Computed values

cubic BaFeO3 (space group Pm-3m) by r²SCAN+U -> highest magnetic moment on any atom 3.60 μ_B, saturation magnetic polarisation Js 0.75 T, abs(P(EF)) 62 %, lowest energy among non-FM spin configurations, referenced to FM 30 meV per magnetic atom [measured: saturation moment per atom = 0.7 μB (cubic perovskite, powder, in a saturating field, magnetisation)]
rhombohedral Li₃Sr₄PdP₂ (space group R3m, no. 160) by r²SCAN -> highest magnetic moment on any atom 0.06 μ_B, saturation magnetic polarisation Js 0.03 T, abs(P(EF)) 5 %
monoclinic Ba₂NiCoO₆ (space group C2/m, no. 12) by r²SCAN+U -> highest magnetic moment on any atom 0.94 μ_B, saturation magnetic polarisation Js 0.00 T, lowest energy among non-FM spin configurations, referenced to FM -1 meV per magnetic atom
ErFe4Ge2 (space group Pnnm) by r²SCAN (remark: 4f moments left out) -> highest magnetic moment on any atom 2.68 μ_B, saturation magnetic polarisation Js 1.09 T, abs(P(EF)) 14 %, lowest energy among non-FM spin configurations, referenced to FM 20 meV per magnetic atom
cubic ThUAl₄ (space group F4̄3m, no. 216) by r²SCAN -> highest magnetic moment on any atom 2.76 μ_B, saturation magnetic polarisation Js 0.37 T, abs(P(EF)) 8 %, lowest energy among non-FM spin configurations, referenced to FM 63 meV per magnetic atom
monoclinic GdYAc₂O₆ (space group P2₁/c, no. 14) by r²SCAN (remark: the magnetic order is undecided) -> highest magnetic moment on any atom 6.85 μ_B, saturation magnetic polarisation Js 0.50 T, lowest energy among non-FM spin configurations, referenced to FM 0.0 meV per magnetic atom
tetragonal YHfSi (space group I4/mmm, no. 139) by r²SCAN -> highest magnetic moment on any atom 0.27 μ_B, saturation magnetic polarisation Js 0.19 T, abs(P(EF)) 10 %, lowest energy among non-FM spin configurations, referenced to FM 15 meV per magnetic atom
trigonal UAl₂Si₂ (space group P3̄m1, no. 164) by r²SCAN -> highest magnetic moment on any atom 2.42 μ_B, saturation magnetic polarisation Js 0.33 T, abs(P(EF)) 22 %, lowest energy among non-FM spin configurations, referenced to FM 30.9 meV per magnetic atom
cubic Gd₂Ir₆B (space group Fm3̄m, no. 225) by r²SCAN (remark: the magnetic order is undecided) -> highest magnetic moment on any atom 7.00 μ_B, saturation magnetic polarisation Js 0.00 T, abs(P(EF)) 0.0 %, lowest energy among non-FM spin configurations, referenced to FM -2 meV per magnetic atom
tetragonal BaCo₂Ge₂ (space group I4/mmm, no. 139) by r²SCAN -> highest magnetic moment on any atom 1.30 μ_B, saturation magnetic polarisation Js 0.00 T, abs(P(EF)) 0.0 %, lowest energy among non-FM spin configurations, referenced to FM -47.9 meV per magnetic atom
orthorhombic Rb₃FeO₄ (space group Fmm2, no. 42) by r²SCAN+U -> highest magnetic moment on any atom 2.32 μ_B, saturation magnetic polarisation Js 0.00 T, lowest energy among non-FM spin configurations, referenced to FM -4 meV per magnetic atom
cubic americium monoxide (space group Fm3̄m, no. 225) by r²SCAN (remark: the magnetic order is undecided) -> highest magnetic moment on any atom 6.02 μ_B, saturation magnetic polarisation Js 0.00 T, abs(P(EF)) 0.0 %, lowest energy among non-FM spin configurations, referenced to FM -3 meV per magnetic atom
tetragonal ThCo₂Si₂ (space group I4/mmm, no. 139) by r²SCAN -> highest magnetic moment on any atom 0.82 μ_B, saturation magnetic polarisation Js 0.22 T, abs(P(EF)) 12 %
ZrVGe (space group I4/mmm) by r²SCAN -> highest magnetic moment on any atom 1.26 μ_B, saturation magnetic polarisation Js 0.00 T, abs(P(EF)) 0.0 %, lowest energy among non-FM spin configurations, referenced to FM -49 meV per magnetic atom
rhombohedral LaCo₃ (space group R3̄m, no. 166) by r²SCAN -> highest magnetic moment on any atom 1.82 μ_B, saturation magnetic polarisation Js 0.00 T, abs(P(EF)) 0.0 %, lowest energy among non-FM spin configurations, referenced to FM -9 meV per magnetic atom
cubic Gd₄RuP₃ (space group Pm3̄m, no. 221) by r²SCAN (remark: the magnetic order is undecided) -> highest magnetic moment on any atom 7.01 μ_B, saturation magnetic polarisation Js 1.72 T, abs(P(EF)) 45 %